DFT results

CoPtSi2 in P21 | MACE-MPA-0 (machine-learned potential) | bulk modulus B0: 207 GPa
Mo3Mn3IrCo in Pm, keeping the Mo3Mn3IrPt lattice | DFT-LDA | near-Fermi-level density of states (DOS, window half-width ≈ 0.2 eV): 1.357 states/eV per atom | spin polarization near the Fermi level: -2.44 % | largest atomic spin magnetic moment: 1.127 μ_B
SiGe in Pm | HSE06@PBE | computed smallest direct gap: 0.920 eV
GaAl3N4 in P3m1, ε_[0001] = -1.6%, uniaxial | HSE06@PBE | computed Eg: 4.85 eV [lab value: Al0.75Ga0.25N (alloy, wurtzite, P63mc): band gap 5.25 eV (film, 300 K, deep-UV photoluminescence)]
FeNiO3 in R-3, +2% biaxial strain in the (10-10) plane | DFT (PBE) | unit cell dimension c: 13.67 Å | crystal density: 5.640 g/cm^3 | average nearest-neighbour interatomic distance: 1.899 Å | shortest Fe nearest-neighbour distance: 1.876 Å | distance from Fe to its farthest first-shell neighbor: 2.062 Å | relative change in the (10-10) interplanar spacing: 0.540 %
ScIn3N4 in Pm-3m | PET-OMAD-S (machine-learned potential) | VRH shear modulus G: 107.9 GPa | Young's modulus E in the Hill approximation: 270.5 GPa | c11: 299.6 GPa | c12: 124.7 GPa | c44: 124.1 GPa | VRH Poisson's ratio: 0.254
ZrTi3N4 in R-3m, ε_biax = -1.6% in the (0001) plane | MACE-MPA-0 (machine-learned potential) | cell volume per atom: 10.0 Å3/atom
orthorhombic perovskite BaTiO3, uniaxial strain ∥ [100]: +4.5%, transverse dimensions constant | rigid-ion Morse (force field) (remark: doubtful) | strain energy per atom: 16.01 meV atom⁻¹ | applied uniaxial stress (σ > 0 for tension): 8.250 GPa
Sc5NiSb3 in P63/mcm | DFT (PBE) | cell volume per atom: 21.2 Å3/atom
Mn2Cu2GeSb in Pmm2, -1% biaxial strain in the (100) plane | DFT (PBEsol) | cell volume per atom: 14.5 Å3/atom
CaSn2ZnSe4 in P4mm | rev-vdW-DF2 | near-Fermi-level density of states (DOS, window half-width ≈ 0.2 eV): 0.216 states/eV per atom
WMoTa2S8 in P3m1, (0001) biaxial strain, ε∥ = -1.5%, ε⊥ = 0 | PBE+D3(BJ) | average nearest-neighbour interatomic distance: 2.424 Å | shortest S nearest-neighbour distance: 2.404 Å | distance from S to its farthest first-shell neighbor: 2.441 Å
Ta3W3N4 in P4mm, ε_[001] = +2.25%, uniaxial | r2SCAN meta-GGA | cell volume per atom: 11.8 Å3/atom
HfNb5C3Ge3 in P3m1 | PET-OMat-S (machine-learned potential) | cell volume per atom: 17.6 Å3/atom
Ir2Cu in I4/mcm | r2SCAN+rVV10 | computed Eg: 0.00 eV
ScHf2Nb in Pmm2, ε_biax = -1% in the (001) plane | DFT (PBE) | cell volume per atom: 21.4 Å3/atom
Mo2C in Pbcn, +3% biaxial strain in the (001) plane | MACE-MPA-0 (machine-learned potential) | cell volume per atom: 12.8 Å3/atom
PbGePAs in R3m | rev-vdW-DF2 (remark: doubtful: the gap is so narrow that the bands may be inverted) | electron effective mass m*: 0.06 m_0
BiP4TaO10 in Pc | DFT (PBE) | mean Bi-site bond distance (CN = 2): 2.164 Å
Al4TeSe2S, sheet, biaxial strain ε∥ = +3% | DFT (PBE) (remark: doubtful) | CBM depth below vacuum: 3.99 eV
Co8Sb3As in P4mm | SevenNet-l3i5 (machine-learned potential) | lowest optical-branch frequency at the BZ center (negative for an imaginary mode): -38.03 cm-1
SiO2 in C2 | DFT (PBEsol) | shortest O nearest-neighbour distance: 1.611 Å | distance from O to its farthest first-shell neighbor: 1.643 Å
YSc2InN4 in I4/mmm, applied [110]–[001] shear of +2.25% | r2SCAN meta-GGA | average nearest-neighbour interatomic distance: 2.315 Å | shortest In nearest-neighbour distance: 2.307 Å | distance from In to its farthest first-shell neighbor: 2.337 Å
CaLa2S4 in I-42d | r2SCAN meta-GGA | cell volume per atom: 23.6 Å3/atom